According to GGA-PBEsol, Mg2Cd2S3Se in Pmm2 has a mean atomic volume of 24.4 Å3/atom.
According to r2SCAN+D3(BJ), C6H4BrNO in P21, no. 4 (at a pressure of 2 GPa) has a mean atomic volume of 10.3 Å3/atom. Experiment gives C6H4BrNO (P21) at ambient pressure a volume of 11.84 Å³/atom (100 K, diffraction).
At the r2SCAN+D3(BJ) level, Sn3SeS3Te2 in P3m1, no. 156 shows a mean atomic volume of 26.5 Å3/atom.
According to HSE, Ag2POF5 in Imm2, no. 44 has a mean atomic volume of 16.7 Å3/atom.
According to PET-OMat-S (machine-learned potential), HfTaGe in P4/nmm, no. 129 (at a pressure of 7.5 GPa) has a mean atomic volume of 17.7 Å3/atom.
According to PET-MAD-S 1.6 (machine-learned potential), CsNaCd2Sb2 in P-3m1 has a mean atomic volume of 32.6 Å3/atom.
At the GGA-PBEsol level, Hf3Pt in Pm-3n shows a mean atomic volume of 19.0 Å3/atom.
At the r²SCAN level, PtAu4Cu3 in Pmmm shows a mean atomic volume of 15.1 Å3/atom.
At the GGA-PBEsol level, PbHg2Te3 in P-3m1, no. 164 (at a pressure of 3 GPa) shows a mean atomic volume of 27.6 Å3/atom.
At the MACE-MPA-0 (machine-learned potential) level, Al5PAs3Sb in C222, no. 21 (C2 ordered phase, 40% dissimilar pairs) shows a mean atomic volume of 23.8 Å3/atom.
According to r²SCAN, ZnO2 in Pa-3 (+1.5% uniaxial strain along [111]) has a mean atomic volume of 9.8 Å3/atom.
According to HSE, RuCo4Al5 in P4/mmm, no. 123 has a mean atomic volume of 11.6 Å3/atom.
At the LDA level, TaZrC2 in C2/m, no. 12 shows a mean atomic volume of 11.6 Å3/atom.
According to HSE, ZrAu3 in Pmmn (+3% biaxial strain in the (010) plane) has a mean atomic volume of 18.7 Å3/atom.
According to HSE, Y2FeMoCSi2 in Cm has a mean atomic volume of 16.3 Å3/atom.
At the r²SCAN level, SrAg2Si2 in I4/mmm, no. 139 ((001) plane strained biaxially by +2%) shows a mean atomic volume of 20.6 Å3/atom. Experiment gives unstrained SrAg2Si2 (I4/mmm) a volume of 20.11 Å³/atom (diffraction).
According to r²SCAN, MgZnSSe in Pm, no. 6 ((001) plane strained biaxially by -1.6%) has a mean atomic volume of 22.3 Å3/atom.
At the rev-vdW-DF2 level, TiMo3SSe7 in Pm, no. 6 shows a mean atomic volume of 20.4 Å3/atom.
At the MACE-MPA-0 (machine-learned potential) level, CoInGe in P4/nmm, no. 129 shows a mean atomic volume of 17.0 Å3/atom.
At the r2SCAN+D3(BJ) level, Pd7Al in Fm-3m, no. 225 shows a mean atomic volume of 14.4 Å3/atom.
At the r2SCAN+rVV10 level, Ti4PtS10 in C2/m, no. 12 ((001) plane strained biaxially by +1%) shows a mean atomic volume of 19.5 Å3/atom.
According to r²SCAN, Ta2Nb7 in C2/m, no. 12 (at a pressure of 6 GPa) has a mean atomic volume of 17.5 Å3/atom.
At the PET-OMAD-S (machine-learned potential) level, TlSe-type InGaSe2 shows a mean atomic volume of 24.6 Å3/atom.
At the HSE level, Ir7Ag in Fm-3m shows a mean atomic volume of 14.3 Å3/atom.